When Cu2Co2SnS5 [C2] is calculated with r2SCAN meta-GGA, the volume per atom is 19.0 Å3/atom.
We ran r2SCAN+rVV10 on hexagonal As1 Na1 Zn1 [P-6m2, hexagonal] and found that its volume per atom is 22.2 Å3/atom.
We ran r2SCAN meta-GGA on orthorhombic Cr1 La1 S3 [Pnma, orthorhombic] and found that its volume per atom is 20.6 Å3/atom.
When monoclinic Cr1 Na1 O4 Ti1 [P2/c, monoclinic] is calculated with r2SCAN meta-GGA, the volume per atom is 11.9 Å3/atom.
When Na2PdCl6 [R-3] is calculated with r2SCAN meta-GGA, the volume per atom is 24.1 Å3/atom.
We ran r2SCAN+U on tetragonal Ba4 Co1 O5 [P4/nmm, tetragonal] and found that its volume per atom is 18.9 Å3/atom.
We ran r2SCAN meta-GGA on NaLaMg4P4 [P2/c] and found that its volume per atom is 22.3 Å3/atom.
We ran r2SCAN meta-GGA on cubic As4 Er1 Th3 [Pm-3m, cubic] and found that its volume per atom is 26.5 Å3/atom.
We ran r2SCAN meta-GGA on La2Cu2O5 [I41/amd] and found that its volume per atom is 15.3 Å3/atom. Experiment gives La2Cu2O5 (Pbam) a volume of 12.44 Å³/atom (10 K, diffraction).
We ran r2SCAN meta-GGA on cubic Ni1 S4 Zn3 [Pm-3m, cubic] and found that its volume per atom is 15.7 Å3/atom.
When Ag2RuNbO6 [R-3] is calculated with r2SCAN meta-GGA, the volume per atom is 13.1 Å3/atom.
When orthorhombic Co2 Hf1 Si3 Ta2 [Cmcm, orthorhombic] is calculated with GGA-PBE, the volume per atom is 14.3 Å3/atom.
We ran GGA-PBE on orthorhombic Ga1 Rh2 [Cmmm, orthorhombic] and found that its volume per atom is 14.2 Å3/atom.
We ran r2SCAN+rVV10 on trigonal Cu1 Ga1 I1 Te1 [P3m1, trigonal] and found that its volume per atom is 28.4 Å3/atom.
When CoSO4 [Cmcm] is calculated with r2SCAN meta-GGA, the volume per atom is 11.1 Å3/atom. Experiment gives CoSO4 (Pnma) a volume of 11.45 Å³/atom (diffraction).
When monoclinic Ba1 O4 Rh2 [C2/m, monoclinic] (treated as non-magnetic) is calculated with r2SCAN meta-GGA, the volume per atom is 14.5 Å3/atom.
We ran r2SCAN meta-GGA on hexagonal Al3 Cd1 La2 [P63/mmc, hexagonal] and found that its volume per atom is 23.2 Å3/atom.
We ran r2SCAN+rVV10 on monoclinic ordered Cs0.4Na0.2Li0.4I [C2/m, monoclinic] and found that its volume per atom is 39.0 Å3/atom.
We ran r2SCAN meta-GGA on orthorhombic Lu1 Rh1 Sn1 [Pnma, orthorhombic] and found that its volume per atom is 20.2 Å3/atom.
We ran HSEsol on rhombohedral Ca1 Hg1 O2 [R-3m, rhombohedral] and found that its volume per atom is 16.8 Å3/atom.
When monoclinic Be1 Ca1 Cd1 P2 [P21/m, monoclinic] is calculated with GGA-PBE, the volume per atom is 19.4 Å3/atom.
We ran r2SCAN meta-GGA on triclinic Al1 O8 Rb1 Te2 [P-1, triclinic] and found that its volume per atom is 14.8 Å3/atom.
When orthorhombic Al2 Ca1 La1 [Amm2, orthorhombic] is calculated with r2SCAN meta-GGA, the volume per atom is 26.3 Å3/atom.
We ran r2SCAN+U on triclinic Cr1 Li2 O3 [P-1, triclinic] and found that its volume per atom is 9.7 Å3/atom.
When RbSn2Br5 [I4/mcm] is calculated with HSEsol, the volume per atom is 31.9 Å3/atom.
When MgRh2Bi [Fm-3m] is calculated with r2SCAN meta-GGA, the volume per atom is 16.9 Å3/atom.
We ran r2SCAN meta-GGA on hexagonal La1 Pt1 Sb1 [P63/mmc, hexagonal] and found that its volume per atom is 25.6 Å3/atom.
When TlSnCl2F [Imm2] is calculated with r2SCAN+rVV10, the volume per atom is 25.3 Å3/atom.
We ran r2SCAN+D4 on tetragonal Br1 La1 Te1 [P4/nmm, tetragonal] and found that its volume per atom is 30.7 Å3/atom.
We ran r2SCAN meta-GGA on orthorhombic O5 Pb1 Sr2 Zr1 [Ima2, orthorhombic] and found that its volume per atom is 16.7 Å3/atom.
When rhombohedral Li1 Ni2 O6 Sb1 [R3, rhombohedral] is calculated with r2SCAN+U, the volume per atom is 10.0 Å3/atom.
When Ho4MnS7 [Cm] is calculated with r2SCAN meta-GGA, the volume per atom is 21.6 Å3/atom.